DFT results

Measurements on Ti3O5 (C2/m) find a band gap of 0.14 eV. DFT-HSE06 gives Ti3O5 (space group #13) a calculated energy gap of 1.64 eV.